First-principles data

cubic strontium titanate, biaxially strained by +1.5% in the (001) plane; rigid-ion Morse (force field); mean atomic volume: 12.3 Å³/atom [experimental value: unstrained SrTiO3 (Pm-3m): volume = 11.91 Å³/atom (diffraction)]
Mo4Ag (Fmmm), -1.5% uniaxial strain along [010]; PBE; mean atomic volume: 16.1 Å³/atom
Hf2TiSnS8, sheet; PBEsol; E_vac − E_VBM: 6.29 eV
monoclinic InCu7O4 (C2/m); PBE; directional harmonic mean hole mass ⟨1/mh*⟩⁻¹: 1.462 m_0; G_VRH: 8.16 GPa; VRH Young's modulus: 23.66 GPa; polycrystalline Poisson's ratio ν (Hill average): 0.451; polycrystalline P-wave velocity: 3.941 km/s
orthorhombic Ag3Cu3SnGe (Pmm2); PET-OMat-S (machine-learned potential); formation enthalpy: 0.08 eV/atom
tetragonal Sr2ZrSnO6 (I4/m); PBE0@PBE; computed band gap: 6.44 eV
H4NBr phase IV; r²SCAN+rVV10; computed band gap: 4.83 eV
monoclinic HfO2 (P21/c), +1.5% biaxial strain in the (001) plane; PBEsol; distance from hafnium to the furthest atom in its first coordination sphere: 2.244 Å; strain perpendicular to the (001) plane: -1.309 %
rhombohedral HgZnTe2 (R-3m); PET-OMAD-S (machine-learned potential); formation enthalpy: -0.11 eV/atom
trigonal TaNb4CrN6 (P3m1), under uniaxial strain of +1.6% in the [11-20] direction, other dimensions fixed; vdW-DF-cx; computed band gap: 0.00 eV
monoclinic Se3Cl2 (P2_1/c), [100] axis strained uniaxially by -2.4%; PBE+D3(BJ) (remark: doubtful); directional harmonic mean hole mass ⟨1/mh*⟩⁻¹: 1.784 m_0
TiC (P63/mmc); PET-OMat-S (machine-learned potential); mean atomic volume: 12.2 Å³/atom [experimental value: TiC (Fm-3m): volume = 10.13 Å³/atom (diffraction)]
monoclinic SnSi3C2Ge2 (Cm), biaxially strained by -1% in the (001) plane; LAK (remark: doubtful: the gap is so narrow that the bands may be crossed or inverted); computed band gap: 0.12 eV
SnSSe, two-dimensional crystal, at the lattice parameters of MoSSe; PBE (remark: doubtful); vacuum work function: 5.46 eV
PbAlGeH (P3m1); r2SCAN (remark: doubtful: it includes the strain energy of another functional's geometry); formation enthalpy: 0.17 eV/atom
tetragonal Al2AsP (P-4m2), [110] axis strained uniaxially by -1%; GFN1-xTB (tight binding); strain energy Es: 0.387 meV/atom; uniaxial tensile stress (negative in compression): -0.576 GPa
TaBiV2O10 (Pm), at 6 GPa; PBE0; computed band gap: 1.95 eV
PI3 (R-3); rev-vdW-DF2 (remark: doubtful); CBM effective mass: 0.71 m_0
Sn2GeSi (P3m1); PBE; formation enthalpy: 0.15 eV/atom
tetragonal GeBiSbSe4 (I-4m2); r2SCAN; formation enthalpy: -0.18 eV/atom
copper(I) bromide (CuBr), two-dimensional crystal; HSE06; E_vac − E_VBM: 6.34 eV
cubic carbon (C) (Fd-3m), 1.5 GPa; PBE; computed Eg (direct): 5.688 eV [experimental value: C (diamond, Fd-3m) at ambient pressure: smallest direct gap = 7.2 eV (298 K)]
GeSi3O8 (C2/m), -0.5% biaxial strain in the (100) plane; rigid-ion Morse (force field); strain energy Es: 0.800 meV/atom; average in-plane stress (tensile positive): -3.000 GPa
tetragonal Zn3S2Se (I-4m2), biaxially strained by -1% in the (001) plane; r2SCAN; strain perpendicular to the (001) plane: 1.143 %